Simulation summary

Cs3CuBr2F3 [P-1] | r²SCAN (remark: the magnetic order is undecided) | net magnetic moment: 0.11 μB per atom
MnCrIr2O5F3 [P2_1/c] | r2SCAN+U | formation energy: -1.90 eV per atom
ScSiTe3 [R-3] | r2SCAN+rVV10 | density: 4.96 g/cm³ | energy above competing phases: -47 meV/atom | cohesive energy: 4.11 eV/atom
aluminium antimonate (AlSbO4) [P2_12_12] | r²SCAN | net magnetic moment: 0.00 μB per atom
CoPS [Pca21] | HSE | theoretical band gap: 2.12 eV [expt.: CoPS (pyrite-type derivative, tetragonal): band gap = 0.4 eV (298 K)]
Bi2AlCrO6 [R3] | r2SCAN+U | net magnetic moment: 0.00 μB per atom
vanadium dibromide (VBr2) [Pnnm] | r2SCAN+U | net magnetic moment: 1.00 μB per atom
NbSeSCl2 [Cm] | r2SCAN+rVV10 | net magnetic moment: 0.00 μB per atom
yttrium polyphosphate (YP3O9) [C222_1] | r2SCAN0 | theoretical band gap: 8.87 eV
PrAcN2 [Pna2_1], temperature: 1200 | PET-OMat corrected by r2SCAN, by heating in classical dynamics | temperature of its mean structure's first change of symmetry in dynamics under a potential corrected by DFT: 712 K
LaTiOsO6 [C2/m] | r²SCAN | density: 6.74 g/cm³ | energy above competing phases: 21 meV/atom | cohesive energy: 6.38 eV/atom
tin hexaselenohypodiphosphate (Sn2P2Se6) [P2_1/c] | r2SCAN+rVV10 | volume: 25.8 Å³ per atom [expt.: volume = 25.23 Å³/atom (diffraction)]
LuThIr [Pnma] | r²SCAN | density: 13.18 g/cm³ | energy above competing phases: 85 meV/atom | cohesive energy: 6.52 eV/atom | states at Fermi level: 0.87 per eV per atom
Rb2CuScF6 [Fm-3m] | r2SCAN+rVV10 | formation energy: -3.19 eV per atom
Fe3(HPO4)2(OH)5·2H2O [Cm] | r2SCAN+U+rVV10 | formation energy: -1.55 eV per atom
Li2YBS4 [I-42m] | r²SCAN | net magnetic moment: 0.00 μB per atom